Calculated properties

PBEsol gives MoNb9 [P4/mmm] a density of states within about 0.2 eV of the Fermi level of 1.319 states/eV per atom.
MACE-MPA-0+D3(BJ) (machine-learned potential) predicts that Sr2TeSeV4O16 [C2/m] (under uniaxial strain of +1.5% in the [100] direction) has a volume of 15.5 Å³ per atom.
r2SCAN gives Ga8N3As4Sb [P3m1] a volume of 19.0 Å³ per atom.
MACE-MPA-0 (machine-learned potential) predicts that NpCuAsO [P4/nmm] has a volume of 15.8 Å³ per atom.
r2SCAN gives Ba3SrNi4O8 [Imm2] a longest distance from O to its first shell of neighbours of 1.888 Å.
HSE06+D3 predicts that C18H10Cl2O2S2 [P-1] has a volume of 11.5 Å³ per atom. Experiment gives it a volume of 11.20 Å³/atom (130 K, diffraction).
LDA gives Pd4NiAgSn2 [Pmmm] (remark: doubtful: it includes the strain energy of another functional's geometry) a formation energy of -0.31 eV per atom.
LDA gives TiW2Al5 [P4/mmm] (under uniaxial strain of +1% in the [110] direction) a density of states within about 0.2 eV of the Fermi level of 0.663 states/eV per atom.